Calculated properties

Within r²SCAN, PbSnTeSe (space group Pmm2) is found to have a volume of 31.7 Å³/atom. NaBiW2Se8 (space group C2/m) was studied in HSE06, where its formation energy equals -0.27 eV/atom. Within PBEsol, ordered Ta0.25Nb0.75As0.5P0.5 (space group Cm) (+2.25% (001) biaxial strain, out-of-plane dimension fixed) is found to have an energy relative to the unstrained cell of 19.95 meV/atom and a mean in-plane stress, positive in tension of 8.594 GPa. Within HSE06+D3(BJ), Hf2VS6 (space group R-3) (ε_biax = +3% in the (0001) plane) (remark: doubtful: the run may have ended in a false, metastable or unconverged electronic or spin state) is found to have a largest spin moment on one atom of 1.587 μB. Within HSE06, Ca2SnO4 (space group Pbam) (+1% biaxial strain in the (100) plane) is found to have a volume of 13.3 Å³/atom. Experiment gives unstrained Ca2SnO4 (Pbam) a volume of 13.02 Å³/atom (diffraction). Within r²SCAN, 9R perovskite BaSiO3 is found to have a mean electron effective mass of 0.42 m_e. K2SrCd2Te4 (space group C2/m) was studied in r²SCAN (remark: doubtful), where its hole mass (harmonic mean over directions) equals 0.690 m_e. Within rev-vdW-DF2, ordered MoS0.5Se1.5 (space group P3m1) is found to have a formation energy of -0.76 eV/atom. Within rev-vdW-DF2, Ge3Bi2Te6 (space group R-3m) (shear strain of +3.6% between the [1-100] and [0001] directions) is found to have a mean electron effective mass of 0.11 m_e. Within WC, SrNbNO2 (space group P4/mmm) is found to have an energy relative to the Ima2 structure of 76.59 meV/atom. Within PBEsol, CrAu2Ni (space group I-4m2) is found to have a calculated band gap of 0.00 eV. Within r²SCAN, VNi3Se4 (space group P-42m) (ε_biax = +2% in the (001) plane) is found to have a strain normal to the (001) plane of -1.208 %. As2STe2 (space group P2/m) was studied in SevenNet-0+D3(BJ) (machine-learned potential), where its volume equals 25.4 Å³/atom. Within PET-OMat-S (machine-learned potential), Nb3Sb2 (space group R-3m) (at a pressure of 2 GPa) is found to have a volume of 21.2 Å³/atom. ordered AgPdSb0.5As0.5 (space group P4mm) was studied in vdW-DF-cx (remark: doubtful: it includes the strain energy of another functional's geometry), where its formation energy equals -0.07 eV/atom. Within EV93, MgAg4P2 (space group P4_2/mnm) (remark: doubtful) is found to have a density of states within about 0.4 eV of the Fermi level of 0.118 states/eV per atom. SrMg2V2O8 (space group R3m) was studied in r2SCAN-L, where its volume equals 12.5 Å³/atom. Within SevenNet-0 (machine-learned potential), Ru2CoNiSi4 (space group Cmmm) (ε_biax = +1% in the (010) plane) is found to have a volume of 12.1 Å³/atom. Pb2ZrO4 (space group I4/mmm) was studied in vdW-DF, where its mean electron effective mass equals 0.42 m_e. Within r2SCAN+D3(BJ), NbW2S5Te (space group Cm) is found to have a volume of 19.7 Å³/atom. Pt2CuZn (space group I4/mmm) was studied in PBEsol, where its formation energy equals -0.36 eV/atom. Within revPBE0, B2AsSb (space group R3m) is found to have a calculated band gap of 1.99 eV. ZnTiGa2 (space group P4/mmm) was studied in WC, where its volume equals 14.7 Å³/atom. Co2FeAl (space group Fm-3m) (+2.4% biaxial strain in the (110) plane) was studied in EAM (force field), where its volume equals 12.5 Å³/atom.